HSE06 hybrid DFT gives zabuyelite (Li₂CO₃) (C2/c) a calculated bandgap energy of 7.47 eV. As measured, Li2CO3 (C2/c) has an optical gap of 7.5 eV (roughly, between 7.1 and 7.6 eV by the onset's assumed shape, at 295 K, by reflection electron energy loss spectroscopy).

r2SCAN meta-GGA predicts that LiCaRh₄B₄ (F222) has a crystal density of 5.99 g/cc, an atomisation energy per atom of 5.56 eV per atom and a DOS at EF of 0.18 per eV per atom.

r2SCAN meta-GGA predicts that V₂NiB₂ (Immm) has a calculated bandgap energy of 0.00 eV.

r2SCAN+rVV10 predicts that Ba3AgZnP3 (P21/m) has a bulk modulus B of 48 GPa.

HSE06 hybrid DFT gives BaGaSiH (P3m1) a calculated smallest valence-to-conduction band separation at the same k-point of 1.53 eV.

PBEsol+DMFT at 600 K with a fixed double counting, paramagnetic gives fluorite-type NiSi₂ (double counting: fixed, kelvin: 600) a DMFT-calculated electronic gap of the paramagnet of 0.0 eV, a DFT+DMFT mass enhancement factor of 1.1, a DMFT-calculated electronic heat capacity coefficient per f.u. of 2.1 mJ/(mol K²), a maximum single-axis long-lived local moment of the paramagnetic phase from DMFT of 0.0 μ_B and a highest DMFT-calculated instantaneous local moment along the quantization axis of 0.98 μ_B.

r2SCAN+rVV10 predicts that Sc2BC2 (I4/mmm) has a bulk modulus B of 150 GPa.

r2SCAN meta-GGA gives Ca₂ZrO₄ (Pbam) a volume per atom of 13.2 Å³ per atom.

r2SCAN meta-GGA predicts that MnO(OH) (C2/m) has a calculated smallest valence-to-conduction band separation at the same k-point of 1.03 eV.

r2SCAN+rVV10 gives Tl₂AuPSe₄ (P2₁/m) a volume per atom of 27.1 Å³ per atom.

r2SCAN+rVV10 predicts that K₂Co(CO₃)₂ (P2₁) has a net spin moment of 0.00 μB/atom.

r2SCAN+D4 predicts that H₃Cl₃O₂ (Cm) has a heat of formation of -0.56 eV per atom.